Simulation summary

formula & space group & case & measured & theory & remark & result \\
\hline
Ba2TaRuO6 & P4/mmm & -3% uniaxial strain along [100], other dimensions held & - & MACE-MPA-0 (machine-learned potential) & - & energy relative to the unstrained cell 11.68 meV/atom; uniaxial stress, positive in tension -9.382 GPa \\
SnFCl & P4/nmm & - & - & PBEsol & - & lowest optical phonon at the zone centre (negative if imaginary) -55.34 cm⁻¹ \\
fluorite TiO2 & Fm-3m & - & TiO2 (P42/mnm): volume 10.41 Å³/atom (diffraction) & GFN1-xTB (tight binding) & - & volume 9 Å³/atom \\
ordered MoS0.25Te1.75 & Cm, monoclinic & biaxially strained by +2% in the (001) plane, cell otherwise fixed & - & rev-vdW-DF2 & - & calculated smallest direct gap 0.760 eV \\
La-Ni compound La7Ni3 & P63mc, hexagonal & (10-10) plane strained biaxially by -1% & unstrained La7Ni3 (P63mc): a = 10.143, c = 6.468 Å (polycrystal, 295 K, powder X-ray diffraction) & PBE & - & lattice constant c 6.427 Å; density 6.697 g/cm³; mean distance to the nearest neighbour 2.868 Å; shortest distance from La to its first shell of neighbours 2.825 Å; longest distance from La to its first shell of neighbours 3.082 Å; strain normal to the (10-10) plane 1.034 % \\
CdCo2O3 & Cm & - & - & PBE & - & spin polarisation near the Fermi level -85.34 %; largest spin moment on one atom 2.556 μB \\
Zr-Ag-Cu compound Zr4AgCu & C2/m, monoclinic & - & - & PET-OMAD-S (machine-learned potential) & - & formation energy -0.1 eV/atom \\
Al2B3N4P & Imm2, orthorhombic & shear strain of +3.38% between the [001] and [100] directions & - & PBE & without LO-TO splitting & highest zone-center phonon frequency 1000 cm-1 \\
diamond cubic tin & - & - & volume 34.19 Å³/atom (diffraction) & MACE-MPA-0 (machine-learned potential) & - & volume 36 Å³/atom \\
ordered AlP0.5Sb0.5 & R3m, rhombohedral & - & - & PBE0@PBE & - & calculated band gap 1.7 eV \\
MgHgS2 & R3m & - & - & PBEsol & - & volume 24 Å³/atom \\
ordered Si0.5Ge0.5Se0.5S1.5 & P1, triclinic & - & - & PBE & - & formation energy -0.4 eV/atom \\